formula & space group & system & measured & functional & remark & result \\
\hline
HfTi3AlN3 & P-3m1 & +1.2% uniaxial strain along [0001] & - & r2SCAN & - & calculated E$_{g}$ 0.00 eV \\
TaRuCoPt & P4mm & - & - & PBEsol & - & density of states within about 0.2 eV of the Fermi energy 1.033 states/eV per atom; mean magnitude of the group velocity on the Fermi surface 2.289 10⁵ m/s \\
Heusler AuCuZn$_{2}$ & Fm$\bar{3}$m & - & - & PBEsol+SOC & - & density of states within about 0.2 eV of the Fermi energy 0.246 states/eV per atom; mean magnitude of the group velocity on the Fermi surface 13.15 10⁵ m/s \\
CdIn2GeO6 & P-6m2 & - & - & PBE & doubtful: it includes the strain energy of another functional's geometry & E$_{form}$ -1.25 eV per atom \\
ordered Sn$_{0.5}$Ge$_{0.5}$Sc$_2$Se$_2$Te$_2$ & - & 2D sheet & - & PBEsol & - & E$_{form}$ -1.07 eV per atom \\
Li$_{4}$CuAsF$_{3}$ & P6/mmm & uniaxial strain ε = +2.25% along [0001] & - & r2SCAN & - & density of states within about 0.2 eV of the Fermi energy 0.462 states/eV per atom \\
RbMnTe$_{2}$ & I$\bar{4}$m2 & (001) biaxial strain, ε = +1.5% & unstrained RbMnTe2 (I-4m2): a = 4.539, c = 15.055 Å (single crystal, single-crystal X-ray diffraction) & PBEsol & - & cell length a 4.384 Å; cell length c 13.79 Å; ρ 4.958 g/cc; mean nearest-neighbour (NN) spacing 2.877 Å; smallest first-neighbour distance of tellurium 2.596 Å; first-shell Te bond distance (max.) 2.596 Å \\
PbTi$_{3}$O$_{8}$ & Cmmm & - & - & PBEsol & - & lowest zone-center optical phonon frequency (negative if imaginary) -61.61 cm-1 \\
CaY & Pm$\bar{3}$m & uniaxial strain ε = -1% along [110] & - & PBE & - & volume 35.6 Å^3/atom \\
CsKAgInCl$_{6}$ & P4$_{2}$/mmc & - & - & PBEsol & doubtful & directional harmonic mean hole mass ⟨1/m$_{h}$*⟩⁻¹ 0.642 m_e \\
GeSi$_{3}$C$_{4}$ & Pmm2 & (001) biaxial strain, ε = -2% & - & LAK & - & density of states within about 0.2 eV of the Fermi energy 0.179 states/eV per atom \\
WRuO$_{4}$ & Cmmm & (001) biaxial strain, ε = -1.2% & - & PBE & - & density of states within about 0.2 eV of the Fermi energy 0.528 states/eV per atom; strain energy 3.988 meV/atom; average in-plane stress (σ$_{xx}$ + σ$_{yy}$)/2 (tensile > 0) -4.326 GPa \\
Cd$_{5}$S$_{4}$Se & Cm & (010) biaxial strain, ε = +3% & - & PBEsol & - & volume 26.2 Å^3/atom \\
aluminium nitride & - & ultrathin sheet, uniaxial Δa/a$_{0}$ = +1.6%, with a the shortest lattice vector & - & PBEsol & - & ionization potential 5.41 eV \\
CuPt-ordered In$_{2}$PAs & - & (0001) biaxial strain, ε = +2% & - & GW (G0W0@PBEsol) & doubtful: the gap is so narrow that the bands may be crossed or inverted & calculated E$_{g}$ 0.05 eV \\
W$_{2}$MoTi$_{3}$Si$_{3}$ & I4mm & - & - & PET-MAD-S 1.6 (machine-learned potential) & - & volume 15.0 Å^3/atom \\
TaPt$_{7}$Si$_{8}$ & Pm & - & - & r2SCAN & - & average of the 10 shortest interatomic distances from the Ta site 2.722 Å \\
CuGaSSe & Cc & at 8 GPa & CuGaSSe (I-42d) at ambient pressure: band gap 2.08 eV (experimental value quoted from Samanta) & r2SCANh & - & calculated E$_{g}$ 2.08 eV \\
scandium orthoaluminate & R$\bar{3}$ & R3 ordering, 57% unlike pairs & ScAlO3 (Pnma): volume 9.30 Å³/atom (diffraction) & PBEsol & - & volume 10.0 Å^3/atom \\
Li$_{2}$TaAsO$_{6}$ & P4/m & - & - & PET-OMAD-S (machine-learned potential) & - & Hill shear modulus 112.7 GPa; aggregate Young's modulus Y (VRH) 276.6 GPa; second-order elastic constant C$_{11}$ 279.5 GPa; second-order elastic constant C$_{12}$ 134.8 GPa; second-order elastic constant C$_{13}$ 61.59 GPa; second-order elastic constant C$_{33}$ 460.5 GPa \\
TaNbO$_{5}$ & I4mm & - & - & LDA+U & - & calculated E$_{g}$ 1.22 eV \\
K$_{5}$CuS$_{3}$ & P$\bar{6}$2m & - & - & PBE & - & effective mass of electrons 0.29 m_e \\
W$_{3}$MoS$_{2}$Se$_{6}$ & Pm & uniaxial strain ε = +4.5% along [010] & - & optB88-vdW & - & directional harmonic mean hole mass ⟨1/m$_{h}$*⟩⁻¹ 0.802 m_e; strain energy 20.45 meV/atom; σ$_{uniaxial}$ (tensile > 0) 6.708 GPa \\
Ti$_{2}$Pt$_{3}$S$_{2}$Se$_{8}$ & P$\bar{3}$m1 & - & - & GFN1-xTB (tight binding) & - & density of states within about 0.4 eV of the Fermi energy 0.868 states/eV per atom \\
Ba$_{2}$CaHf$_{3}$O$_{9}$ & P$\bar{3}$m1 & - & - & r2SCAN & - & ρ 7.721 g/cc; mean nearest-neighbour (NN) spacing 2.239 Å; cell length a 5.867 Å; cell length c 7.172 Å; average of the 6 shortest interatomic distances from the Hf site 2.073 Å \\
IrCo3 & Cmmm & - & - & RPBE & - & density of states within about 0.2 eV of the Fermi energy 1.306 states/eV per atom; mean magnitude of the group velocity on the Fermi surface 2.928 10⁵ m/s; degree of spin polarisation around E$_{F}$ -56.66 %; highest spin moment of any atom 1.873 Bohr magnetons \\
HfPdSiP & P4/nmm & - & - & LDA & - & density of states within about 0.2 eV of the Fermi energy 0.577 states/eV per atom \\
MgZnGeO$_{4}$ & I2$_{1}$2$_{1}$2$_{1}$ & - & - & MACE-MPA-0 (machine-learned potential) & - & bulk modulus B 104 GPa \\
GdNiAl4 & Cmcm & - & - & PBE+U & - & E$_{form}$ -0.54 eV per atom \\
Sn$_{2}$Ge$_{2}$SeTe$_{3}$ & Cm & uniaxial strain ε = +0.8% along [001] & - & AM05 & - & effective mass of electrons 0.18 m_e \\
Cu$_{2}$ScGaO$_{4}$ & P$\bar{3}$m1 & - & - & GW (G0W0@PBE) & - & calculated minimum direct energy gap 2.892 eV \\
KNa$_{3}$In$_{2}$Al$_{2}$ & P$\bar{4}$m2 & [110] axis strained by +1%, remaining dimensions unchanged & - & PBEsol & - & mean nearest-neighbour (NN) spacing 3.138 Å; smallest first-neighbour distance of aluminum 3.117 Å; first-shell Al bond distance (max.) 3.774 Å \\